Calculated properties

Crystal & Symmetry & System & Functional & Remark & Result & measured \\
\hline
ScBi2S4 & No. 166 & on the lattice of ScBi2Se4 & DFT-LDA & - & theoretical band gap 0.0 eV & - \\
SnPSe & No. 52 & - & rev-vdW-DF2 & - & harmonic mean of the directional hole effective masses 0.451 m0 & - \\
AgZrNO & P4/mmm & - & PET-OMAD-S (machine-learned potential) & - & atomic volume 12 A^3/atom & - \\
La4Ti3O12 & R-3 & -3% biaxial strain in the (11-20) plane & r2SCAN meta-GGA & - & atomic volume 12 A^3/atom & unstrained La4Ti3O12 (R-3): volume = 12.33 Å³/atom (diffraction) \\
Sr2TaNbN2O4 & No. 103 & at 5 GPa & SevenNet-0 (machine-learned potential) & - & atomic volume 13 A^3/atom & - \\
ThCr2Si2-type BaPd2As2 & I4/mmm & at 1.5 GPa & OFR2 & - & theoretical band gap 0.0 eV & BaPd2As2 (I4/mmm) at ambient pressure: band gap = 0 eV (a metal, no gap) \\
BaSrIrMg & No. 160 & +2.4% biaxial strain in the (0001) plane & r2SCAN meta-GGA & - & atomic volume 39 A^3/atom & - \\
Cs2ThCl6 & No. 225 & - & r²SCAN+SOC & doubtful: it includes the strain energy of another functional's geometry & E_form -2.5 eV atom⁻¹ & Cs2ThCl6 (P-3m1): formation enthalpy = -2128 kJ/mol (298 K, solution calorimetry in hydrochloric acid) \\
RuPt2CoGe2 & No. 187 & - & MACE-MPA-0 (machine-learned potential) & - & atomic volume 14 A^3/atom & - \\
LaGa2 & No. 191 & -1.2% biaxial strain in the (11-20) plane & r2SCAN meta-GGA & - & atomic volume 23 A^3/atom & unstrained LaGa2 (P6/mmm): volume = 23.71 Å³/atom (diffraction) \\
Nb3MoRu2 & No. 123 & -2% biaxial strain in the (001) plane & revTPSS & - & electronic DOS in a window of about ±0.2 eV centered on the Fermi energy 0.798 states/eV per atom & - \\
Fe2PdAl2B2 & No. 65 & -2.4% biaxial strain in the (001) plane & DFT (PBEsol) & - & lattice parameter along the a axis 2.807 angstrom; lattice parameter b 17.47 angstrom; c 2.879 angstrom; density 6.907 g/cm^3; ⟨dNN⟩ 2.101 angstrom; shortest Pd–X distance (X in the first shell) 2.590 angstrom & - \\